Calculated properties

Crystal	Space group	experiment	Functional	Result
LaMg2I7	Cmcm	-	a calculation of effective masses (r²SCAN on HSE06+D3's structure, without spin-orbit coupling)	average effective mass of holes 1.08 m_e; DOS effective mass of electrons m_de 1.78 m_e; lightest principal electron mass 0.66 m_e; energy separation to the next conduction band at the CBM 0.01 eV; density of states effective mass of holes m_dh 1.87 m_e; smallest principal effective mass of holes 0.47 m_e
monoclinic Al4P2S3	Cc, monoclinic	-	r²SCAN, averaged at 300 K	average effective mass of holes 3.43 m_e
LiBiOI2	P4/nmm	-	r²SCAN, averaged at 300 K	average effective mass of holes 0.77 m_e
SbSeI	Pnma	-	r²SCAN+rVV10, averaged at 300 K	average effective mass of holes 1.21 m_e
HfSe3	P21/m	hole mass = 1.17 m_e (along a, nano-ARPES)	r²SCAN+rVV10, averaged at 300 K	average effective mass of holes 0.71 m_e
trigonal Se2Zr	P-3m1, trigonal	-	a calculation of effective masses (r²SCAN on HSE06+D3's structure, without spin-orbit coupling)	average effective mass of holes 0.39 m_e; DOS effective mass of electrons m_de 1.40 m_e; lightest principal electron mass 0.38 m_e; electron effective mass in the heaviest direction 0.97 m_e; energy separation to the next conduction band at the CBM 2.56 eV; density of states effective mass of holes m_dh 0.74 m_e
tetragonal IOSc	P4/nmm, tetragonal	-	r²SCAN+rVV10, averaged at 300 K	average effective mass of holes 0.58 m_e
calcite-type BGaO3	-	-	a calculation of effective masses (r²SCAN on HSE06's structure, without spin-orbit coupling)	average effective mass of holes 2.38 m_e; DOS effective mass of electrons m_de 0.66 m_e; lightest principal electron mass 0.46 m_e; electron effective mass in the heaviest direction 1.47 m_e; energy separation to the next conduction band at the CBM 2.31 eV; density of states effective mass of holes m_dh 10.46 m_e
trigonal Cl2In2S4Zr	P-3m1, trigonal	-	a calculation of effective masses (r²SCAN on HSE06+D3's structure, without spin-orbit coupling)	average effective mass of holes 1.57 m_e; DOS effective mass of electrons m_de 3.21 m_e; lightest principal electron mass 0.58 m_e; energy separation to the next conduction band at the CBM 1.20 eV; density of states effective mass of holes m_dh 6.05 m_e; smallest principal effective mass of holes 1.45 m_e
monoclinic OPb4Se3	P21/m, monoclinic	-	r²SCAN+rVV10, averaged at 300 K	average effective mass of holes 0.23 m_e
orthorhombic Se2Si	-	-	r²SCAN+rVV10, averaged at 300 K	average effective mass of holes 1.50 m_e
hexagonal CaN2Sn	P63/mmc, hexagonal	-	r²SCAN, averaged at 300 K	average effective mass of holes 0.71 m_e